formula  space group  system  experiment  functional  remark  result
cubic Cu4 Li1 Y1  F-43m  under uniaxial strain of -0.75% in the [110] direction  -  DFT (PBEsol)  -  density of electronic states g(E) within roughly 0.2 eV on either side of the Fermi level 0.609 states/eV per atom; energy difference ΔE with respect to the unstrained lattice 0.153 meV atom⁻¹; σ (uniaxial, tension positive) -0.565 GPa
tetragonal ordered CdSe0.25Te0.75  P-4m2  with the lattice vectors of Hg4SeTe3  -  HSE03  -  calculated smallest direct gap 1.236 eV
monoclinic ordered Sn0.5Si0.5O2  P21/c  (001) plane strained biaxially by -1.2%  -  rigid-ion Morse (force field)  -  atomic volume 9.9 Å³ per atom
hexagonal Si3 Ti3 W2  P63/mcm  -  -  MACE-MPA-0 (machine-learned potential)  -  bulk modulus 200 GPa
trigonal Ir3 Ni2 Ru1 Si3  P3m1  -  -  MACE-MPA-0 (machine-learned potential)  -  formation energy from the elements -0.18 eV per atom
monoclinic Mg1 O6 Zn5  Cm  under uniaxial strain of -2% in the [100] direction  -  MACE-MPA-0 (machine-learned potential)  -  energy difference ΔE with respect to the unstrained lattice 1.749 meV atom⁻¹; σ (uniaxial, tension positive) -2.242 GPa
C14 ScFe2  P63/mmc  -  net moment = 0.773 μB/atom (at 4 K, from magnetisation isotherms, on a powder)  DFT (PBE)  -  total magnetic moment per atom 0.84 Bohr magnetons per atom
orthorhombic As1 Fe2 La1 N1  Cmcm  (100) plane strained biaxially by +1%  -  DFT (PBEsol)  -  calculated E_gap 0.00 eV
trigonal ordered W0.25Mo0.75Se0.75Te1.25  P3m1  -  -  r²SCAN+rVV10  -  average electron effective mass 0.66 m0
monoclinic ordered K0.5Na0.5Pt2Se1.5S1.5  Cm  (001) plane strained biaxially by -1.6%  -  PET-OMAD-S+D3(BJ) (machine-learned potential)  -  atomic volume 20.6 Å³ per atom
orthorhombic Au1 Pb2 Sn2  Ccc2  -  -  MACE-MPA-0 (machine-learned potential)  -  atomic volume 28.2 Å³ per atom
Ga3AlP3As  Cm  +3% biaxial strain in the (001) plane, other dimensions held  -  DFT (PBE)  -  hole effective mass mh* harmonically averaged over directions 0.169 m0; energy difference ΔE with respect to the unstrained lattice 19.46 meV atom⁻¹; avg. in-plane stress (+ = tension) 4.654 GPa
rhombohedral ordered HgS0.2Te0.8  R3m  -  -  DFT-LDA  -  formation energy from the elements -0.14 eV per atom
O1 Pb1  -  sheet  -  hybrid DFT (HSE06)  -  calculated E_gap 3.52 eV
tetragonal C2 Sc3 Tl2 V3  P-4m2  (110) plane strained biaxially by +1%  -  DFT (PBE)  -  atomic volume 16.4 Å³ per atom
rhombohedral Al1 Gd2 Mn1 O6  R-3  at 16 GPa  -  DFT (PBE)  -  largest on-site spin moment 6.783 μB
ZrSi3CGe3  R3m  -  -  DFT (r2SCAN)  -  formation energy from the elements 0.17 eV per atom
trigonal Mg1 Se1 Te2 Zn2  P3m1  -  -  revPBE+D3  -  elastic constant C13 31.10 GPa; elastic constant C33 78.62 GPa; elastic constant C44 11.27 GPa; polycrystalline Poisson's ratio ν (Hill average) 0.354; polycrystalline longitudinal elastic wave velocity vl 3.720 km/s; transverse elastic wave velocity in the polycrystal 1.769 km/s
Sr2HfTiO6  P4/mmm  on the lattice of Sr2HfZrO6  -  DFT (PBEsol)  -  mean nearest-neighbor separation 2.186 Å; mean distance between the titanium site and the 6 closest atoms 2.029 Å
CoRuGeSi  P4mm  -  -  DFT-LDA  -  atomic volume 12.5 Å³ per atom
Pb3S2Se  P-3m1  +1.5% uniaxial strain along [0001], other dimensions held  -  DFT (PBEsol)  -  mean nearest-neighbor separation 2.986 Å; shortest Pb nearest-neighbour distance 2.972 Å; maximum first-shell Pb–neighbour separation r_max 3.052 Å
wurtzite ZnS  -  starting from the wurtzite structure  -  MACE-MPA-0 (machine-learned potential)  -  relative energy E_rel (reference: P63mc structure) 2.74 meV atom⁻¹
orthorhombic Ir1 O4 Ti1  Cmmm  -  -  LDA (VWN)  -  density of electronic states g(E) within roughly 0.2 eV on either side of the Fermi level 0.367 states/eV per atom
orthorhombic Pb4 Pd1  Ccce  under uniaxial strain of +0.5% in the [010] direction  -  DFT (PBEsol)  -  cell parameter a 6.711 Å; lattice constant b 12.26 Å; cell length c 6.544 Å; density 11.54 g cm⁻³; mean nearest-neighbor separation 2.862 Å; shortest Pd nearest-neighbour distance 2.862 Å
monoclinic O3 Pb2  P21/c  -  -  mBJ  doubtful  average electron effective mass 1.87 m0
orthorhombic ordered W0.5Mo0.5N  Pmm2  under uniaxial strain of +0.75% in the [010] direction  -  SevenNet-l3i5 (machine-learned potential)  -  wavenumber of the lowest-lying optical phonon at the Brillouin zone centre (negative if imaginary) 33.60 cm⁻¹
trigonal Pb1 Se1 Te1 Zn1  P3m1  -  -  DFT (r2SCAN)  -  wavenumber of the lowest-lying optical phonon at the Brillouin zone centre (negative if imaginary) 22.01 cm⁻¹
wurtzite GeC  P63mc  starting from the wurtzite structure  -  SevenNet-0 (machine-learned potential)  -  atomic volume 12.2 Å³ per atom
half-Heusler ScNiBi  F-43m  -0.8% biaxial strain in the (001) plane  -  GW (G0W0 from PBE)  -  calculated smallest direct gap 0.847 eV
monoclinic Br3 K4 P3  Cm  -  -  rev-vdW-DF2  doubtful  hole effective mass mh* harmonically averaged over directions 1.888 m0
orthorhombic ordered Zn0.5Hg0.5S0.5Se0.5  Pmm2  +3% biaxial (001) strain at constant perpendicular cell length  -  SCAN  -  energy difference ΔE with respect to the unstrained lattice 18.21 meV atom⁻¹; avg. in-plane stress (+ = tension) 3.681 GPa
Li2AgBi  F-43m  +1% uniaxial strain along [001]  -  DFT (PBEsol)  -  density of electronic states g(E) within roughly 0.2 eV on either side of the Fermi level 0.069 states/eV per atom; energy difference ΔE with respect to the unstrained lattice 0.049 meV atom⁻¹; σ (uniaxial, tension positive) 0.105 GPa